DFT results

We ran r²SCAN+rVV10 on 3R-tungsten(IV) sulfide (space group R3m, No. 160) (at 2 GPa) and found that its computed band gap is 1.0 eV. Experimentally, WS2 (3R, R3m) at ambient pressure has an optical gap of 2.07 eV.
We ran r2SCAN meta-GGA on Cs2I5Cl (space group R-3m) and found that its average electron effective mass is 1.81 m0.
When Hf4AlPC2 (space group P-6m2) is calculated with r2SCAN meta-GGA, the crystal density is 10.40 g/cm3, the average distance from each atom to its closest neighbor is 2.425 Å, the lattice parameter a is 3.343 Å, the length of lattice vector c is 13.13 Å and the mean distance d_avg of the 12 nearest atoms from the Al site is 3.168 Å.
We ran DFT-LDA on hexagonal Ru4C2SSe (space group P-6m2, No. 187) and found that its electronic DOS in a window of about ±0.2 eV centered on the Fermi energy is 0.697 states/eV per atom.
When tetragonal Cs2AlF5 (dicesium pentafluoroaluminate) (space group P4/mmm, No. 123) is calculated with HSE06 hybrid DFT, the volume per atom is 21 Å³ per atom. As measured, Cs2AlF5 (Pmn21) has a volume of 19.29 Å³/atom (295 K, diffraction).
When tetragonal Sr2Pd (space group I4/mmm, No. 139) is calculated with HSE06 hybrid DFT, the bulk modulus is 22 GPa.
When InSn3 (space group I4/mmm) is calculated with MS1 (remark: doubtful), the electronic DOS in a window of about ±0.2 eV centered on the Fermi energy is 0.419 states/eV per atom.
When orthorhombic Sr3ZnO4 (space group Cmmm, No. 65) is calculated with DFT (PBEsol), the ΔEf is -2.3 eV/atom.
When monoclinic Lu2BiAsO8 (space group C2, No. 5) (+2.4% biaxial strain in the (001) plane, other dimensions held) is calculated with r2SCAN meta-GGA, the static k value is 19.
We ran HSE06+D3 on Zr2PtS6 (space group P-3m1) (+3% uniaxial strain along [1-100], other dimensions held) (remark: without LO-TO splitting) and found that its highest-frequency Γ mode without LO–TO splitting is 362 cm⁻¹.
When GaAlN2 (space group P4/mmm) is calculated with DFT (PBEsol), the lowest optical phonon frequency at Γ (imaginary shown as negative) is 223.4 cm⁻¹, the ⟨ε∞⟩ is 6.497, the average lattice thermal conductivity at 300 K is 25.58 W/m-K, the phonon thermal conductivity perpendicular to the c-axis at 300 K is 26.54 W/m-K, the κL,c(300 K) is 23.66 W/m-K and the lattice thermal conductivity (κxx + κyy + κzz)/3 at 300 K with one isotope per element is 25.73 W/m-K. As measured, Al0.5Ga0.5N (alloy, P63mc) has an electronic permittivity of 4.4 (film, in the basal plane, infrared ellipsometry).
We ran DFT (PBEsol) on AlBP2 (space group R3m) (at 6 GPa) and found that its lowest optical phonon frequency at Γ (imaginary shown as negative) is 115.9 cm⁻¹.
We ran HSE06 hybrid DFT on monoclinic Ca5B3O9F (space group Cm, No. 8) (at 4 GPa) and found that its computed band gap is 6.3 eV.
When monoclinic Cu4SiGeS6 (space group Cm, No. 8) is calculated with r2SCAN meta-GGA, the ΔEf is -0.5 eV/atom.
We ran HSE06 hybrid DFT on MoZn2Ga (space group P4/mmm) (remark: without LO-TO splitting) and found that its highest-frequency Γ mode without LO–TO splitting is 243 cm⁻¹.
We ran HSE06 hybrid DFT on tetragonal SrRhGa (space group P4/nmm, No. 129) (+1.5% biaxial strain in the (001) plane, other dimensions held) and found that its lowest optical phonon frequency at Γ (imaginary shown as negative) is 89.08 cm⁻¹.
When Ba2BiTaO6 (space group R-3) (at 20 GPa) is calculated with DFT (PBEsol) (remark: doubtful: two programs disagree under PBEsol), the static k value is 39.
We ran HISS+SOC on cubic CdAu2Sn (space group Fm-3m, No. 225) and found that its computed band gap is 0.0 eV.
When Sc3Sb2Se (space group Immm) (-2.4% uniaxial strain along [100]) is calculated with r2SCAN meta-GGA (remark: without LO-TO splitting), the highest-frequency Γ mode without LO–TO splitting is 245 cm⁻¹.
When tetragonal W2Ti2Ge3Si5 (space group P4mm, No. 99) is calculated with r2SCAN meta-GGA, the electronic DOS in a window of about ±0.4 eV centered on the Fermi energy is 0.322 states/eV per atom.
When monoclinic In3GaSe2S2 (space group Cm, No. 8) (at 3 GPa) is calculated with r²SCAN+rVV10, the computed min. direct gap is 1.424 eV.
When cubic TaW2Ru (space group F-43m, No. 216) is calculated with rMS-RPBEl, the ΔEf is -0.1 eV/atom.
When rhombohedral CdIn4As4Se (space group R3m, No. 160) is calculated with DFT (PBEsol) (remark: without LO-TO splitting), the highest-frequency Γ mode without LO–TO splitting is 219 cm⁻¹.
When tetragonal Ca3Ag2Si (space group P4/mmm, No. 123) is calculated with DFT-LDA, the volume per atom is 22 Å³ per atom.
When hexagonal ScZrN (space group P-6m2, No. 187) (-0.75% biaxial strain in the (11-20) plane) is calculated with r2SCAN meta-GGA, the computed band gap is 0.0 eV.
When C15 TaV2 (space group Fd-3m) is calculated with r²SCAN-L, the volume per atom is 15 Å³ per atom. Measurements on TaV2 (Fd-3m) find a volume of 15.29 Å³/atom (diffraction).
We ran r²SCAN+rVV10 on monoclinic GaSb3Se3Te3 (space group Pm, No. 6) and found that its volume per atom is 29 Å³ per atom.
When tetragonal AgAlSiS4 (space group I-4, No. 82) is calculated with r2SCAN meta-GGA, the crystal density is 3.221 g/cm3, the average distance from each atom to its closest neighbor is 2.216 Å, the lattice parameter a is 5.585 Å, the length of lattice vector c is 9.626 Å and the mean distance d_avg of the 3 nearest atoms from the S site is 2.321 Å.
When rhombohedral In2Ga2TiN5 (space group R3m, No. 160) is calculated with PET-OMat-S (machine-learned potential), the bulk modulus is 141 GPa.
When rhombohedral W4Nb3 (space group R-3m, No. 166) is calculated with r2SCAN meta-GGA, the phonon-limited in-plane resistivity ρab at 300 K is 4.797 uOhm cm, the ρph(300 K) along c is 5.225 uOhm cm, the λ is 0.208 and the electron mean free path λ (300 K) is 19.86 nm.
When orthorhombic Mg2Zn3Se4Te (space group Imm2, No. 44) (at 8 GPa) is calculated with TPSSh, the computed band gap is 2.5 eV.
We ran DD-r²SCANH on BaSnF4 (space group Amm2) (on the lattice of BaGeF4) and found that its computed band gap is 5.6 eV.